Calculated properties

| Compound | Symmetry | System | Method | Remark | Calculated minimum vertical band gap [eV] | experiment |
|---|---|---|---|---|---|---|
| Mg2Zn2S3Se | Amm2 | -2% biaxial strain in the (100) plane | HSE06@PBE | - | 3.241 | - |
| Se | P3121 | -0.8% biaxial strain in the (0001) plane | LDA | - | 0.353 | unstrained Se (P3221): smallest direct gap = 1.95 eV (at an unstated temperature) |
| hexagonal sodium niobium selenide NaNbSe2 | P63/mmc | -2.4% biaxial strain in the (0001) plane | r2SCAN | - | 1.462 | - |
| rhombohedral InSbSe2Te | R3m | - | PBE0 | doubtful: the step to a band edge, which was taken from another method's bands, may not hold here | 0.998 | - |
| tetragonal B2Ga3N5 | I-4m2 | +4.5% shear strain between [001] and [110] | PBE0 | - | 5.000 | - |
| tetragonal hafnium zirconium tin sulfide HfZr2SnS8 | I-4 | - | HSE06@PBE | - | 2.246 | - |
| trigonal zirconium selenide ZrSe2 | P-3m1 | - | PBE+D3(BJ) | doubtful: the gap is so narrow that the bands may be crossed or inverted | 0.945 | smallest direct gap = 1.61 eV |
| hexagonal potassium lithium selenide K5LiSe3 | P-62m | - | HSE06 | - | 2.311 | - |